Calculations on GeSi2 (I4_1/amd) ([100] axis strained uniaxially by -1%) with sX-LDA yield a calculated Eg of 0.7 eV.
With DFT (LDA), we obtain for Ag2La3In (P4/mmm) a calculated Eg of 0.0 eV.
With hybrid DFT (HSE06), we obtain for zinc-blende boron phosphide ([110] axis strained uniaxially by -1%) a calculated Eg of 1.9 eV. Measurements on unstrained BP (zinc blende, F-43m) find a band gap of 2.0 eV.
With WC, we obtain for InSc2YN4 (Pmmm) ((010)-plane biaxial strain: +2.25%, cell clamped out of plane) a calculated Eg of 0.6 eV.
Calculations on Ga2SbTe3Se (Cm) with hybrid DFT (HSE06) yield a calculated Eg of 0.0 eV.
With DFT-PBEsol, we obtain for Sn2CaK2S4 (C2/m) ((100)-plane biaxial strain: +3.6%, cell clamped out of plane) a calculated Eg of 1.0 eV.
With hybrid DFT (HSE06), we obtain for Cd3Mg2S3Se2 (R3m) a calculated Eg of 1.9 eV.
Calculations on chromium silicon telluride (R-3) ([1-100] axis strained uniaxially by +0.8%) with PBEsol+DMFT yield a calculated Eg of 0.6 eV. In experiments on unstrained CrSiTe3 (layered rhombohedral R-3), the band gap is 0.4 eV (single crystal, 300 K, UV-visible absorption).
Calculations on cubic BAs (F-43m) with DSH yield a calculated Eg of 1.9 eV. Experiment gives it a band gap of 1.81 eV (cubic).
With hybrid DFT (HSE06), we obtain for Ag2Al2TeSe3 (Pm) a calculated Eg of 0.8 eV.
With r2SCAN+rVV10, we obtain for Ga4PAsSb2 (R3m) (at 6 GPa) a calculated Eg of 0.0 eV.
With hybrid DFT (HSE06), we obtain for Pb2GeSSe2 (Imm2) a calculated Eg of 0.8 eV.
With PBEsol+SOC, we obtain for Ni2FeMgC (P4/mmm) ([100] axis strained uniaxially by -1.5%) a calculated Eg of 0.0 eV.
With DD-RSH-CAM, we obtain for t-zirconium dioxide (at 20 gigapascals) a calculated Eg of 6.6 eV. In experiments on ZrO2 (tetragonal, P42/nmc) at ambient pressure, the band gap is 5.8 eV.
With DFT (LDA), we obtain for lutetium monosilicide (Cmcm) (at the lattice parameters of ScSi) a calculated Eg of 0.0 eV. As measured, unstrained LuSi (Cmcm) has a band gap of 0 eV (metallic, no gap).
Calculations on BaO4IBr (Aea2) with DD-r2SCANH yield a calculated Eg of 4.0 eV.